Simulation summary

Within PBE, Ga2In4P3Sb3 (P3m1) is found to have an atomic volume of 29.4 Å3/atom.
cubic CdRbCl3 (Pm-3m) (on the lattice of CsCdCl3) was studied in r2SCAN0, where its computed band gap equals 4.30 eV.
Within LDA, CdSrAsF (P4/nmm) is found to have a conduction-band effective mass of 0.17 mₑ.
Co2MoTa (Cmmm) (+3.6% shear strain between [001] and [100]) was studied in PET-OMat-S (machine-learned potential), where its lowest zone-centre optic mode frequency (negative when imaginary) equals 64.49 cm^-1.
MgAl2HfO6 (Pmma) (Pmma order with 67% unlike pairs) was studied in PBE, where its conduction-band effective mass equals 0.82 mₑ.
β-Si3N4 (P63/m) (+2.4% uniaxial strain along [1-100], other dimensions held) was studied in HSE06@PBE, where its computed Eg (direct) equals 6.045 eV. Experimentally, unstrained Si3N4 (Fd-3m) has a band gap of 4.85 eV (powder, soft X-ray emission and absorption).
Within HSE06@PBE, WHfO5 (Pmn21) (at 8 GPa) is found to have a computed Eg (direct) of 2.486 eV.
Ge2SiN4 (I-42d) was studied in PBE (remark: doubtful), where its hole effective mass mh* harmonically averaged over directions equals 1.513 mₑ.
ZrHfO4 (P21/c) was studied in PBE (remark: doubtful: it includes the strain energy of another functional's geometry), where its total energy with respect to the I-4m2 structure equals 23.92 meV per atom.
MoSeTe (R3m) (+3% shear strain between [1-100] and [0001]) was studied in PBE+D3(BJ) (remark: doubtful), where its conduction-band effective mass equals 0.53 mₑ.
FeHfSr2O6 (Fm-3m) (no spin) was studied in revPBE, where its atomic volume equals 12.6 Å3/atom.
MoTa2NbS8 (P-6m2) was studied in PBE+D3(BJ), where its theoretical density equals 6.046 g cm⁻³, its avg. NN distance rNN equals 2.450 Å, its lattice parameter a equals 3.264 Å, its c equals 24.03 Å and its Ta-site bond length averaged over the 6 nearest neighbours equals 2.459 Å.
Ti3C2Sn MAX phase (P63/mmc) was studied in r²SCAN, where its computed band gap equals 0.00 eV.
Within HSE06@PBE, Li4RbCsCl6 (C2/m) is found to have a computed band gap of 6.44 eV.
Within GW (G₀W₀@PBEsol), Hf2SrBaO6 (R3m) (on the lattice of BaSrTi2O6) is found to have a computed Eg (direct) of 5.507 eV.
Within SevenNet-0 (machine-learned potential), AlZr2Ti (R-3m) (+0.8% uniaxial strain along [11-20]) is found to have an atomic volume of 20.1 Å3/atom.
Within MACE-MPA-0 (machine-learned potential), Ti2V2Si3Ge (Pm) (remark: without LO-TO splitting) is found to have a highest Γ-point phonon frequency of 438 cm^-1.
Within PBEsol, In2TlNaC2 (P-6m2) is found to have a lowest zone-centre optic mode frequency (negative when imaginary) of 30.02 cm^-1.
Within PET-OMat-S (machine-learned potential), ScAg4 (I4/m) (at 8 GPa) is found to have an atomic volume of 16.9 Å3/atom. As measured, ScAg4 (I4/m) at ambient pressure has a volume of 17.58 Å³/atom (diffraction).
ZnGaInO4 (R3m) (+1.5% biaxial strain in the (0001) plane) was studied in PBE+D3(BJ), where its total energy per atom referenced to zero strain equals 4.106 meV per atom and its average in-plane normal stress (+ tensile, − compressive) equals 3.563 GPa.
Within PBE, Hg2SbCl (R3m) is found to have an atomic volume of 36.0 Å3/atom.
MoCr2O9 (Cmmm) was studied in PBEsol, where its formation enthalpy equals -1.52 eV atom⁻¹.
Within SevenNet-0 (machine-learned potential), Ti2NbHfO8 (Pmmm) is found to have a lowest zone-centre optic mode frequency (negative when imaginary) of -68.35 cm^-1.
Within PET-OMat-S (machine-learned potential), Sn2Cu3Ag3 (R-3m) is found to have an atomic volume of 17.1 Å3/atom.
SnZr2Hf2S10 (R-3m) was studied in MACE-MPA-0 (machine-learned potential), where its shear modulus (VRH average) equals 29.41 GPa, its Hill-averaged Young's modulus equals 74.74 GPa, its second-order elastic constant C11 equals 185.9 GPa, its second-order elastic constant C12 equals 71.15 GPa, its second-order elastic constant C13 equals 40.91 GPa and its second-order elastic constant C33 equals 31.08 GPa.
rock-salt TaC (Fm-3m) was studied in PBE, where its atomic volume equals 11.2 Å3/atom. Measurements on it find a volume of 11.04 Å³/atom (diffraction).
Within PBE, Al4GaSb5 (R3m) (+0.75% biaxial strain in the (0001) plane) is found to have a lattice parameter a of 4.439 Å, a c of 53.72 Å, a theoretical density of 4.274 g cm⁻³, an avg. NN distance rNN of 2.699 Å, a shortest center-to-vertex distance in the Al coordination polyhedron of 2.698 Å and a largest Al–ligand distance in the first coordination shell of 2.711 Å.
Within revPBE, Fe3Co2 (I4/mmm) is found to have a net magnetization of 2.27 μB per atom.
Within PBE, SiSn (P-3m1) is found to have an atomic volume of 27.8 Å3/atom.
ZnNi (P4/mmm) (on the lattice of PdZn) was studied in RPBE, where its computed band gap equals 0.00 eV.
Within PBEsol, Ga6PAs5 (P3m1) (remark: doubtful) is found to have a mean clamped-ion dielectric constant of 15.48 and a long-wavelength index of refraction (isotropic average) of 3.935.
Within PET-OMat-S (machine-learned potential), Ga2In2P3As (Cm) (on the lattice of In2Ga2P3Sb) (remark: without LO-TO splitting) is found to have a highest Γ-point phonon frequency of 309 cm^-1.